Calculated properties

Ga6InSb4As3 [#160] | PET-OMat-S (machine-learned potential) | elastic stiffness coefficient c44 25.09 GPa | νH 0.256 | calculated Vickers hardness (empirical relation) 4.078 GPa | longitudinal acoustic velocity (polycrystalline average) 3.970 km s⁻¹ | polycrystalline transverse sound velocity 2.273 km s⁻¹ | Debye temperature ΘD from the average sound velocity 246.8 K
NiPt5 [P4/mmm] | BEEF-vdW (remark: doubtful) | E_f -0.03 eV per atom
güggenite (Cu2MgO3), +1% uniaxial strain along [100] | optPBE-vdW | energy relative to the unstrained structure 0.658 meV atom⁻¹ | axial stress under uniaxial loading (tensile positive) 2.279 GPa
CuAu-ordered copper indium sulfide [#115] | WC | Voigt–Reuss–Hill shear modulus 25.76 GPa | polycrystalline Young's modulus (Hill) 69.52 GPa | elastic stiffness coefficient c11 123.4 GPa | elastic stiffness coefficient c12 43.04 GPa | elastic stiffness coefficient c13 65.67 GPa | elastic stiffness coefficient c33 96.41 GPa
AuPd2Pt [#123] | HSE12s+SOC | calculated energy gap 0.00 eV
HfBi2BaO6 [#146] | DD-r²SCANH | calculated energy gap 4.52 eV
Cu4Al3 [R3] | HISS | DOS near EF (about ±0.2 eV) 0.197 states/eV per atom
ZrCaSiGeO7 [#1], -0.8% biaxial strain in the (001) plane | hybrid DFT (HSE06) | calculated energy gap 6.51 eV
InGaMgSe2STe [#1] | PET-MAD-S 1.6 (machine-learned potential) (remark: without LO-TO splitting) | top zone-centre optical mode 321 1/cm
ThSeF2 [#59], on the lattice of ThSF2 | mTASK | calculated direct band gap 3.139 eV
Sc4SiGe3 [P-1], P-1 order with 50% unlike pairs | DFT-PBEsol | V/N 18.4 Å³/atom
silicon diselenide [#164] | BEEF-vdW (remark: doubtful: it relaxed to a cell whose proportions differ from the given one's by over 8%) | E_f -0.28 eV per atom [experimental value: SiSe2 (Ibam): formation enthalpy -0.61 eV/atom (298 K, thermochemical tables)]
aluminum antimonide [#166], at 6 GPa | DFT-PBEsol | DOS near EF (about ±0.2 eV) 0.493 states/eV per atom | mean carrier speed at the Fermi energy 14.37 10⁵ m/s
Al6CoGe2 [#174], -4.5% uniaxial strain along [11-20] | PBEsol+DMFT | calculated energy gap 0.00 eV
Zr2Se3Te [#12], +1% uniaxial strain along [010] | HSE06+D3 | d_max from Te to its first coordination shell 2.908 Å | ⟨ε⊥⟩ -0.207 %
Sr2CaMgCu4As4 [C2/m] | PET-OMat-S (machine-learned potential) (remark: without LO-TO splitting) | top zone-centre optical mode 233 1/cm